Calculated properties

L12 Ni3Sn, +3% biaxial strain in the (001) plane, other dimensions held
functional: OFR2
density of states within about 0.2 eV of the Fermi level: 0.718 states/eV per atom
mean Fermi velocity: 1.410 10⁵ m/s
energy relative to the unstrained cell: 26.21 meV/atom
mean in-plane stress, positive in tension: 10.76 GPa

Hf4Se4Te3S [P3m1, #156]
functional: LDA
remark: doubtful: it includes the strain energy of another functional's geometry
energy of mixing from HfSeTe and HfSeS in the P3m1 structure: 5.687 meV/atom

Cs2PoBr2Cl4 [I4/mmm, #139]
functional: PBEsol
bulk modulus: 11 GPa

VSnO4 [I41md, #109]
functional: MACE-MPA-0 (machine-learned potential)
bulk modulus: 215 GPa

FeGa [Cmcm]
functional: r2SCAN
remark: not the ground state
volume: 13.2 Å³ per atom
experiment: FeGa (R-3m): volume = 13.33 Å³/atom (diffraction)

ScLaPt2Al2 [P-3m1, #164]
functional: r2SCAN
lowest optical phonon at the zone centre (negative if imaginary): 66.25 cm⁻¹

IrRhZnAl [F-43m]
functional: AM05
volume: 13.2 Å³ per atom

LiClF2 [R-3m, #166]
functional: PBEsol
volume: 13.5 Å³ per atom

NaCd2InSe3S [Cm, #8]
functional: PET-MAD-S 1.6 (machine-learned potential)
shear modulus (Hill average): 11.52 GPa
Young's modulus (Hill average): 31.59 GPa
highest zone-centre vibration of the computed cell: 298.1 cm⁻¹
energy of mixing from NaCd2InS4 and NaCd2InSe4 in the I-42m structure: 0.866 meV/atom
Poisson's ratio (Hill average): 0.371
longitudinal speed of sound in a polycrystal: 3.501 km/s

Fe3Al2Si [P-3m1, #164]
functional: r2SCAN
magnetic moment: 0.18 μB per atom

Mg2HfRh4In [P4/mmm, #123]
functional: PET-OMat-S (machine-learned potential)
remark: without LO-TO splitting
highest zone-center phonon: 298 cm⁻¹

Mg2ScIn [P4/mmm, #123]
functional: HSE06
elastic constant C13: 30.35 GPa
elastic constant C33: 92.69 GPa
elastic constant C44: 47.43 GPa
Poisson's ratio (Hill average): 0.289

ZrIrCoAl [F-43m, #216], +1.2% biaxial strain in the (001) plane
functional: PBEsol+DMFT
largest lasting moment of a d shell in the paramagnet: 0.766 μB
largest instantaneous moment of a d shell: 1.543 μB
mass enhancement of the quasiparticles: 2.399

L12 AgCu3
functional: EAM (force field)
lowest optical phonon at the zone centre (negative if imaginary): 118.2 cm⁻¹

VCu3 [Fm-3m, #225]
functional: PBEsol
density of states within about 0.2 eV of the Fermi level: 0.550 states/eV per atom
mean Fermi velocity: 2.807 10⁵ m/s
shear modulus (Hill average): 59.93 GPa
Young's modulus (Hill average): 162.1 GPa
Drude plasma energy (mean over directions): 3.254 eV
resistivity times mean free path, ρλ (mean over directions): 14.49 10⁻¹⁶ Ω m²

CaTlO6Br [P312, #149]
functional: GAM
remark: doubtful
static dielectric constant: 16.3

ScAgCuGa [F-43m]
functional: PBEsol
lowest optical phonon at the zone centre (negative if imaginary): 107.9 cm⁻¹

Ga2AlN3 [C2221, #20]
functional: r2SCAN
remark: without LO-TO splitting
highest zone-center phonon: 756 cm⁻¹

monoclinic Cu2SiS3 [Cc, #9]
functional: MACE-MPA-0 (machine-learned potential)
remark: without LO-TO splitting
highest zone-center phonon: 510 cm⁻¹

AgZr2Sn [I4/mmm, #139]
functional: HSE06
formation energy: -0.34 eV per atom

YPd2Ge2 [I4/mmm, #139]
functional: r²SCAN+rVV10
formation energy: -0.87 eV per atom

Zr4PdAg [I422, #97]
functional: RPA@r²SCAN
formation energy: -0.21 eV per atom

cinnabar-type CdTe [P3121, #152], +0.5% uniaxial strain along [1-100]
functional: PBEsol
volume: 30.4 Å³ per atom
experiment: unstrained CdTe (F-43m): volume = 34.01 Å³/atom (diffraction)

CaSnO2S [P4mm, #99]
functional: r2SCAN
volume: 17.2 Å³ per atom

ZrSe2Cl2 [P-1, #2]
functional: PET-OMAD-S+D3(BJ) (machine-learned potential)
bulk modulus: 32 GPa

Pt3O8 [R-3, #148]
functional: SevenNet-0 (machine-learned potential)
formation energy: -0.20 eV per atom

Ti4AuC2S [P-6m2, #187], on the lattice of V4AuC2S
functional: PBEsol
resistivity from phonons at 300 K (in the basal plane): 45.28 μΩ cm
resistivity from phonons at 300 K (along c): 41.72 μΩ cm
electron-phonon coupling constant λ: 0.619
electrons' mean free path at 300 K: 4.019 nm

HgMg3STe3 [P3m1]
functional: r2SCAN
hole mass (harmonic mean over directions): 0.276 m_e

VS2 [R-3m, #166], -0.8% biaxial strain in the (0001) plane
functional: HSE06+D3(BJ)
magnetic moment: 0.28 μB per atom

MgZn2Hg3Se4Te2 [Cm]
functional: PBEsol
shear modulus (Hill average): 17.03 GPa
Young's modulus (Hill average): 45.87 GPa
highest zone-centre vibration of the computed cell: 267.7 cm⁻¹
energy of mixing from MgZn5Se4Te2 and MgHg5Se4Te2 in the P31m structure: 0.314 meV/atom
Poisson's ratio (Hill average): 0.347
longitudinal speed of sound in a polycrystal: 3.321 km/s

MgCuF4 [P21/c]
functional: WC
largest spin moment on one atom: 0.735 μB

GeGa2O4 [Ama2, #40]
functional: LDA
remark: doubtful
hole mass (harmonic mean over directions): 1.874 m_e